Y2RuFe3 in P63/mmc, Hf substitutional on Y, 1 in 12 by PBEsol -> electronic DOS in a window of about ±0.4 eV centered on the Fermi energy 1.062 states/eV per atom, spin polarization P close to the Fermi level -16.91 %, total spin moment per cell 27.92 μ_B, max. atomic spin moment ms 1.875 μ_B
Ga6Al2N5P3 in Cm, Si substitutional on P (site 3 of 3), 1 in 6 by HISS -> electronic DOS in a window of about ±0.4 eV centered on the Fermi energy 0.042 states/eV per atom
Sr4GaSi3 in Pmm2, Pb substituting for Ga, 1 in 4 by r2SCAN (remark: doubtful: the average over energy may be far from the value at the Fermi level itself, and can even change the other way) -> electronic DOS in a window of about ±0.4 eV centered on the Fermi energy 0.305 states/eV per atom
CrPtPd6 in P4/mmm, Ag substitutional on Pt, 1 in 4 by r2SCAN -> electronic DOS in a window of about ±0.4 eV centered on the Fermi energy 1.224 states/eV per atom, spin polarization P close to the Fermi level 38.36 %, max. atomic spin moment ms 3.444 μ_B
La8SnBi4Te3 in R-3m, In substituting for Bi (site 1 of 2), 1 in 8 by PBEsol -> electronic DOS in a window of about ±0.4 eV centered on the Fermi energy 0.402 states/eV per atom
Cr2Ta2C3 in P-1, W substituting for Ta, 1 in 10 by v2-sregTM -> electronic DOS in a window of about ±0.4 eV centered on the Fermi energy 0.514 states/eV per atom
Hf2TaZr3GaBi2 in Amm2 by WC -> electronic DOS in a window of about ±0.4 eV centered on the Fermi energy 0.646 states/eV per atom
SrCa3Ag4 in Pmm2, neutral antisite Sr on the Ca sublattice (site 3 of 3), 32-atom cell by PBEsol -> electronic DOS in a window of about ±0.4 eV centered on the Fermi energy 0.554 states/eV per atom
Sc3Pt2Au in P4/mmm, neutral antisite Sc on the Pt sublattice, 24-atom cell by OFR2 (remark: doubtful: the average over energy may be far from the value at the Fermi level itself, and can even change the other way) -> electronic DOS in a window of about ±0.4 eV centered on the Fermi energy 0.693 states/eV per atom
PtNi2Cu5 in Pbam, Zn substituting for Pt, 1 in 4 by r2SCAN -> electronic DOS in a window of about ±0.4 eV centered on the Fermi energy 0.688 states/eV per atom
Sc6Si2C in Fm-3m, Hf substitutional on Sc, 1 in 24 by HSE06 -> electronic DOS in a window of about ±0.4 eV centered on the Fermi energy 0.713 states/eV per atom
Nb2Mn3Ge in R-3m, Ta substitutional on Nb, 25% Ta by HSE12s -> electronic DOS in a window of about ±0.4 eV centered on the Fermi energy 0.544 states/eV per atom, spin polarization P close to the Fermi level 1.87 %, total spin moment per cell 24.41 μ_B, max. atomic spin moment ms 4.271 μ_B
MnPt2Ni5 in Pmmm, Ag substitutional on Ni (site 2 of 4), 1 in 20 by PBEsol -> electronic DOS in a window of about ±0.4 eV centered on the Fermi energy 1.373 states/eV per atom, spin polarization P close to the Fermi level -16.30 %, total spin moment per cell 25.29 μ_B, max. atomic spin moment ms 3.179 μ_B
Y6Co2Zn in Immm, Ta substitutional on Y (13-fold site), 1 in 24 by r2SCAN -> electronic DOS in a window of about ±0.4 eV centered on the Fermi energy 0.939 states/eV per atom
MnCuO2 in I4122 by LDA+U -> electronic DOS in a window of about ±0.4 eV centered on the Fermi energy 0.262 states/eV per atom, spin polarization P close to the Fermi level 64.54 %, max. atomic spin moment ms 3.858 μ_B [lab value: MnCuO2 (triclinic, magnetically ordered, P-1): ordered moment 3.05 μB (powder, for Mn, earlier neutron diffraction)]
Sc4AgAl3 in Pmmm, neutral antisite Al on the Sc sublattice (next to 4 Ag and 4 Al), 32-atom cell by r2SCAN -> electronic DOS in a window of about ±0.4 eV centered on the Fermi energy 0.609 states/eV per atom
SrCaIr2Si2 in P4mm, neutral missing Ir atom, 24-atom cell by HSE12s -> electronic DOS in a window of about ±0.4 eV centered on the Fermi energy 0.426 states/eV per atom
TaNi14Ga in P4/mmm by r²SCAN+rVV10 -> electronic DOS in a window of about ±0.4 eV centered on the Fermi energy 0.950 states/eV per atom, spin polarization P close to the Fermi level -65.44 %, max. atomic spin moment ms 0.979 μ_B
Mg2YAg in F-43m, neutral antisite Y on the Mg sublattice (next to 4 Mg and 4 Y), 32-atom cell by HSE12s -> electronic DOS in a window of about ±0.4 eV centered on the Fermi energy 0.454 states/eV per atom
InTe in Fm-3m by MS-PBEl -> electronic DOS in a window of about ±0.4 eV centered on the Fermi energy 0.436 states/eV per atom
NbW6Mo in Cmmm, Cr substituting for W (site 2 of 3), 1 in 24 by r²SCAN+rVV10 -> electronic DOS in a window of about ±0.4 eV centered on the Fermi energy 0.403 states/eV per atom
Au3InSnBi in R3 by r2SCAN -> electronic DOS in a window of about ±0.4 eV centered on the Fermi energy 0.399 states/eV per atom
Ca2Mg3Au2Ga in Cm by HSEsol -> electronic DOS in a window of about ±0.4 eV centered on the Fermi energy 0.403 states/eV per atom
Ni5Cu4 in I4/mmm by PBEsol -> electronic DOS in a window of about ±0.4 eV centered on the Fermi energy 1.484 states/eV per atom
Mg2CoSn in P63/mmc, In substitutional on Sn, 1 in 8 by mTASK -> electronic DOS in a window of about ±0.4 eV centered on the Fermi energy 0.648 states/eV per atom
TaNbW4Mo2 in P-4m2 by TM -> electronic DOS in a window of about ±0.4 eV centered on the Fermi energy 0.438 states/eV per atom
Hf2Si in I4/mcm, Li substitutional on Hf, 1 in 16 by r2SCAN -> electronic DOS in a window of about ±0.4 eV centered on the Fermi energy 0.553 states/eV per atom
AuCu2Zn in Pmmm, Co substituting for Cu, 1 in 16 by r2SCAN -> electronic DOS in a window of about ±0.4 eV centered on the Fermi energy 0.287 states/eV per atom, spin polarization P close to the Fermi level -4.43 %, total spin moment per cell 1.846 μ_B, max. atomic spin moment ms 1.909 μ_B
L12 CoPt3 by WC -> electronic DOS in a window of about ±0.4 eV centered on the Fermi energy 1.326 states/eV per atom, spin polarization P close to the Fermi level -41.94 %, max. atomic spin moment ms 1.928 μ_B [lab value: ordered moment 1.64 μB (for Co, polarized neutron diffraction)]
Ga7AlN5As3 in P3m1, Pb substitutional on Ga (next to 1 N), 1 in 14 by LDA -> electronic DOS in a window of about ±0.4 eV centered on the Fermi energy 0.095 states/eV per atom
In4N3As in Cm, Ge substitutional on In (next to 4 N), 1 in 16 by SG4 -> electronic DOS in a window of about ±0.4 eV centered on the Fermi energy 0.115 states/eV per atom
MoSi2C3 in P63mc, neutral antisite C on the Si sublattice (site 1 of 2), 48-atom cell by HSE06 -> electronic DOS in a window of about ±0.4 eV centered on the Fermi energy 0.209 states/eV per atom